{"formula": "C4Cl3CoO4Ge", "sg": "R3", "case": "at 1.5 gigapascals", "xc": "optB88-vdW", "V/N [Å^3/atom]": 17.2}
{"formula": "Ta6PtAl", "sg": "Pm-3", "case": "in the V6PtAl lattice", "xc": "r²SCAN+SOC", "average DOS within approximately ±0.2 eV of the Fermi level [states/eV per atom]": 0.981}
{"formula": "Ba2IrCuO6", "sg": "I4/m", "case": "+3% biaxial strain in the (100) plane", "xc": "HSE06", "remark": "doubtful", "net magnetization [μB/atom]": 0.40}
{"formula": "C10H6Cl2N2S2", "sg": "P-1", "xc": "PBEsol+D3(BJ)", "V/N [Å^3/atom]": 11.4, "experiment": "volume 12.72 Å³/atom (153 K, diffraction)"}
{"formula": "Hf4BC3", "sg": "Pm-3m", "xc": "PBEsol", "B_0 [GPa]": 235}
{"formula": "Hg3Mg5S7Se", "sg": "P3m1", "case": "+2% equibiaxial strain in (0001)", "xc": "PBEsol", "reciprocal of the direction-averaged inverse hole effective mass [m₀]": 0.318, "strain-induced change in total energy [meV atom⁻¹]": 5.315, "average in-plane normal stress (+ tensile, − compressive) [GPa]": 1.788}
{"formula": "C26H8Br2F14N2O4", "sg": "P-1", "xc": "HISS+SOC", "theoretical band-gap energy [eV]": 2.70}
{"formula": "scandium tantalate (ScTaO4)", "sg": "Cmmm", "case": "+2% [010] uniaxial strain, lateral dimensions fixed", "xc": "B3LYP", "theoretical band-gap energy [eV]": 4.11}
{"formula": "EuMg5", "sg": "Cmmm", "xc": "PBEsol", "remark": "not the ground state", "ΔH_f [eV/atom]": -0.03}
{"formula": "NbSe2Cl2", "case": "2D sheet, in-plane uniaxial ε = -2%, ⊥ shortest lattice translation", "xc": "GLLB-SC", "average electron effective mass [m₀]": 1.19}
{"formula": "tetrafluoroethylene (C2F4)", "sg": "P2_1/c", "case": "at 2 gigapascals", "xc": "r²SCAN+D3(BJ)", "remark": "doubtful", "reciprocal of the direction-averaged inverse hole effective mass [m₀]": 3.599}
{"formula": "Cr5Al", "sg": "C2/m", "xc": "BEEF-vdW", "V/N [Å^3/atom]": 12.0}